We ran PBE+U on Eu2PdIn8 (P4/mmm, tetragonal) and found that its volume is 26 Å³ per atom.
When Bi4AsTe4Cl (C2/m, monoclinic) (under biaxial strain of -1% in the (100) plane) is calculated with PBE+D3(BJ), the volume is 31 Å³ per atom.
When HfTe2 (P-3m1) (-3% uniaxial strain along [1-100]) is calculated with r²SCAN+rVV10, the volume is 30 Å³ per atom.
When rhombohedral Sb2Se3 (R-3m) is calculated with DFT (LDA), the volume is 26 Å³ per atom. When Sb2Se3 (Pnma) is measured, the volume is 26.92 Å³/atom (diffraction).
When SrGa2 (P6/mmm) is calculated with DFT-PBE, the volume is 26 Å³ per atom.
We ran SevenNet-0 (machine-learned potential) on TaNbSe5 (I4mm, tetragonal) and found that its volume is 41 Å³ per atom.
We ran GFN1-xTB (tight binding) on Sn3SiGe2 (Imm2, orthorhombic) (under biaxial strain of +2% in the (001) plane) and found that its volume is 28 Å³ per atom.
When HfGeO4 (Cmmm, orthorhombic) (+1.5% strain applied along the [010] axis) is calculated with MACE-MPA-0 (machine-learned potential), the volume is 11 Å³ per atom. Experimentally, unstrained HfGeO4 (I41/a) has a volume of 10.34 Å³/atom (diffraction).
When AgCuS (Cmcm, orthorhombic) (under biaxial strain of -3.6% in the (010) plane) is calculated with DFT-r2SCAN, the volume is 18 Å³ per atom. Experimentally, unstrained AgCuS (Cmcm) has a volume of 18.00 Å³/atom (diffraction).
When Mn6InGaN2 (P4/mmm) (-4.5% biaxial strain in the (001) plane) is calculated with MACE-MPA-0 (machine-learned potential), the volume is 11 Å³ per atom.
We ran DFT-r2SCAN on SnS (Pnma) (remark: doubtful: it relaxed to a cell whose proportions differ from the given one's by over 8%) and found that its volume is 25 Å³ per atom. Experiment gives SnS (Pnma) a volume of 24.31 Å³/atom (diffraction).
We ran GFN1-xTB (tight binding) on ZrTi3O8 (P2, monoclinic) (pressurized to 5 GPa) and found that its volume is 9 Å³ per atom.